[r2SCAN+rVV10] InS3Si (P-31m): theoretical band gap = 1.62 eV
[r2SCAN+rVV10] ScSb3S6 (P21/m): theoretical band gap = 0.96 eV
[DFT (r2SCAN)] CuGaLaO5Sr (Cm): theoretical band gap = 0.70 eV
[r2SCAN+U] MoO6ScSr2 (P2_1/c): theoretical band gap = 0.76 eV
[DFT (r2SCAN)] InGa2N3 (Cc): theoretical band gap = 1.16 eV
[DFT (r2SCAN)] Er2O7Sn2 pyrochlore (remark: 4f levels left out): theoretical band gap = 3.57 eV
[DFT (r2SCAN)] LiLa(CO3)2 (C2/c): theoretical band gap = 5.04 eV
[DFT (r2SCAN)] CsMoO2F3 (Imma): theoretical band gap = 3.93 eV
[r2SCAN+rVV10] stannite-type Cu2GeTe4Zn: theoretical band gap = 0.00 eV
[r2SCAN+rVV10] PdSe3Si (C2/m): theoretical band gap = 1.13 eV
[DFT (r2SCAN)] MnSe4Zn3 (I-42m): theoretical band gap = 1.86 eV
[DFT (r2SCAN)] Ba2CaWO6 (Fm-3m): theoretical band gap = 3.27 eV; vs experiment: Ba2CaWO6 (I4/m): optical gap 3.6 eV (at room temperature, from the onset of optical absorption)
[DFT (r2SCAN)] chalcopyrite BeP2Sn: theoretical band gap = 1.21 eV
[r2SCAN+U] Mn3O14P4Sr (P2_1/c): theoretical band gap = 4.14 eV
[DFT (r2SCAN)] HoO6RhSr3 (R-3c) (remark: 4f levels left out): theoretical band gap = 2.65 eV
[r2SCAN+rVV10] GeS (P4/nmm): theoretical band gap = 0.85 eV; vs experiment: GeS (Pnma): band gap 1.65 eV
[DFT (r2SCAN)] Bi2Rh3S2 (C2/m): theoretical band gap = 0.00 eV
[DFT (r2SCAN)] Ruddlesden–Popper LaLiO4Ti: theoretical band gap = 2.84 eV
[r2SCAN+rVV10] Sb4Se3 (R-3m): theoretical band gap = 0.00 eV
[DFT (r2SCAN)] Ag3AsO4 (C2/c): theoretical band gap = 0.37 eV; vs experiment: Ag3AsO4 (P-43n): band gap 1.55 eV (powder, diffuse reflectance)
[DFT (r2SCAN)] LaMgNaO6Te (P2_1/m): theoretical band gap = 3.65 eV
[DFT (r2SCAN)] Al3Co3Ga (R-3m): theoretical band gap = 0.00 eV
[DFT (r2SCAN)] BiO3Sc (C2/m): theoretical band gap = 2.70 eV
[r2SCAN+rVV10] ordered Mg0.2Cd0.8S (I-4): theoretical band gap = 1.98 eV
[DFT (r2SCAN)] Ba3In2O5Se (P4/mmm): theoretical band gap = 0.93 eV
[r2SCAN+U+rVV10] monoclinic Cl3Cr: theoretical band gap = 2.58 eV; vs experiment: optical gap 3.1 eV (monoclinic layered, optical transmission)
[r2SCAN+U] F6TiV (Fm-3m): theoretical band gap = 0.74 eV
[DFT (r2SCAN)] As2CsRu2 (I4/mmm): theoretical band gap = 0.00 eV
[r2SCAN+rVV10] C6N6O3 (P6_3/m): theoretical band gap = 2.57 eV
[DFT (r2SCAN)] Ba2Cu2Cd2S5 (C2/m): theoretical band gap = 1.49 eV; vs experiment: band gap 2.21 eV (UV-vis diffuse reflectance)
[DFT (r2SCAN)] O6SiSrTe (P312): theoretical band gap = 4.27 eV
[DFT (r2SCAN)] cubic CuLaO3: theoretical band gap = 0.14 eV